Calculated properties

When RuAl (space group P-6m2) is calculated with LDA, the E_form is -0.5 eV/atom. Measurements on RuAl (Pm-3m) find a formation enthalpy of -109 kJ/mol (calorimetry).